{"compound": "Ga2Al6P6BiSb", "space_group": "Cm, #8", "system": "under 0.5 GPa pressure", "method": "DFT-r2SCAN", "lattice constant a [Å]": 27.25, "lattice constant b [Å]": 3.975, "lattice constant c [Å]": 6.887, "density [g/cm³]": 3.764, "mean distance to the nearest neighbour [Å]": 2.404, "shortest distance from P to its first shell of neighbours [Å]": 2.357}
{"compound": "Ni2Co3GeSi4", "space_group": "Amm2, #38", "method": "DFT-r2SCAN", "lattice constant a [Å]": 2.790, "lattice constant b [Å]": 3.890, "lattice constant c [Å]": 20.13, "density [g/cm³]": 7.284, "mean distance to the nearest neighbour [Å]": 2.364}
{"compound": "IrBa2O6", "space_group": "Fm-3m, #225", "method": "DFT-r2SCAN", "lattice constant a [Å]": 8.171, "density [g/cm³]": 6.853, "mean distance to the nearest neighbour [Å]": 2.094}
{"compound": "Ag2TaHf5", "space_group": "P-4m2, #115", "system": "-2.4% strain applied along the [001] axis", "method": "DFT-r2SCAN", "lattice constant a [Å]": 5.464, "lattice constant c [Å]": 5.272, "density [g/cm³]": 13.60, "mean distance to the nearest neighbour [Å]": 2.754, "shortest distance from Ta to its first shell of neighbours [Å]": 2.636, "longest distance from Ta to its first shell of neighbours [Å]": 3.312}
{"compound": "Cd2Sn4S3Se3", "space_group": "C2/m, #12", "system": "under 6 GPa pressure", "method": "DFT-r2SCAN", "lattice constant a [Å]": 20.56, "lattice constant b [Å]": 4.024, "lattice constant c [Å]": 6.979, "density [g/cm³]": 6.315, "mean distance to the nearest neighbour [Å]": 2.792, "mean distance from the Cd site to its 6 nearest neighbours [Å]": 2.757}
{"compound": "Mg2Hg6S5Se3", "space_group": "P3m1", "system": "-2.4% biaxial strain in the (11-20) plane", "method": "DFT-r2SCAN", "lattice constant a [Å]": 4.181, "lattice constant c [Å]": 26.79, "density [g/cm³]": 6.586, "mean distance to the nearest neighbour [Å]": 2.533, "shortest distance from Se to its first shell of neighbours [Å]": 2.543, "longest distance from Se to its first shell of neighbours [Å]": 2.666}
{"compound": "Fe7Pd3", "space_group": "C2/m, #12", "system": "in the ferromagnetic phase", "method": "DFT-r2SCAN", "lattice constant a [Å]": 13.60, "lattice constant b [Å]": 3.801, "lattice constant c [Å]": 5.241, "density [g/cm³]": 8.958, "mean distance to the nearest neighbour [Å]": 2.562, "β of the conventional cell [°]": 103.7}
{"compound": "CuCoP2O7", "space_group": "C2", "system": "at 16 GPa", "method": "DFT-PBEsol", "lattice constant a [Å]": 6.295, "lattice constant b [Å]": 7.960, "lattice constant c [Å]": 4.339, "density [g/cm³]": 4.649, "mean distance to the nearest neighbour [Å]": 1.594, "shortest distance from Co to its first shell of neighbours [Å]": 1.905}
{"compound": "CoYSm", "space_group": "Immm, #71", "system": "-0.5% equibiaxial strain in (100)", "method": "DFT-PBEsol", "remark": "doubtful", "lattice constant a [Å]": 3.688, "lattice constant b [Å]": 6.790, "lattice constant c [Å]": 11.62, "density [g/cm³]": 6.808, "mean distance to the nearest neighbour [Å]": 2.602, "shortest distance from Y to its first shell of neighbours [Å]": 2.754}
{"compound": "Sn3Ta2Se10", "space_group": "P-3m1, #164", "method": "r2SCAN+D3(BJ)", "lattice constant a [Å]": 3.697, "lattice constant c [Å]": 31.12, "density [g/cm³]": 6.798, "mean distance to the nearest neighbour [Å]": 2.660}
{"compound": "C14H12CoN2O10", "space_group": "P-1", "system": "at 2 GPa", "method": "r2SCAN+rVV10", "lattice constant a [Å]": 4.801, "lattice constant b [Å]": 6.219, "lattice constant c [Å]": 11.78, "density [g/cm³]": 2.169, "mean distance to the nearest neighbour [Å]": 1.169, "shortest distance from Co to its first shell of neighbours [Å]": 2.065}
{"compound": "ICl3", "space_group": "P-1, #2", "measured": "a = 5.48 Å (X-ray diffraction, on the paper's own axes), density 3.202 g/cm³ (269 K)", "method": "HSE06+D3", "lattice constant a [Å]": 5.622, "lattice constant b [Å]": 5.969, "lattice constant c [Å]": 8.549, "density [g/cm³]": 2.891, "mean distance to the nearest neighbour [Å]": 2.437, "shortest distance from I to its first shell of neighbours [Å]": 2.345}
{"compound": "Ti6Sc2N", "space_group": "Fm-3m, #225", "method": "DFT-r2SCAN", "lattice constant a [Å]": 8.467, "density [g/cm³]": 4.279, "mean distance to the nearest neighbour [Å]": 2.339, "shortest distance from Ti to its first shell of neighbours [Å]": 2.152, "longest distance from Ti to its first shell of neighbours [Å]": 2.152}
{"compound": "Cu2ZnSiS4", "space_group": "Pmn21", "system": "+1.5% uniaxial strain along [010]", "measured": "Cu2ZnSiS4 (Pmn21): a = 7.437, b = 6.4, c = 6.139 Å (single crystal, 296 K, single-crystal X-ray diffraction, on the paper's own axes); unstrained Cu2ZnSiS4 (orthorhombic, Pmn21): density 3.964 g/cm³ (calculated from X-ray cell)", "method": "DFT-r2SCAN", "lattice constant a [Å]": 7.263, "lattice constant b [Å]": 6.506, "lattice constant c [Å]": 6.098, "density [g/cm³]": 4.020, "mean distance to the nearest neighbour [Å]": 2.202, "shortest distance from Si to its first shell of neighbours [Å]": 2.142}
{"compound": "BiLuO2", "space_group": "R-3m, #166", "system": "+0.75% strain applied along the [0001] axis", "method": "DFT-r2SCAN", "lattice constant a [Å]": 3.429, "lattice constant c [Å]": 20.87, "density [g/cm³]": 9.747, "mean distance to the nearest neighbour [Å]": 2.291, "shortest distance from O to its first shell of neighbours [Å]": 2.253, "longest distance from O to its first shell of neighbours [Å]": 2.405}
{"compound": "Si7GeSn6", "space_group": "Imm2, #44", "method": "DFT-r2SCAN", "lattice constant a [Å]": 4.183, "lattice constant b [Å]": 4.203, "lattice constant c [Å]": 41.71, "density [g/cm³]": 4.444, "mean distance to the nearest neighbour [Å]": 2.538, "shortest distance from Ge to its first shell of neighbours [Å]": 2.616}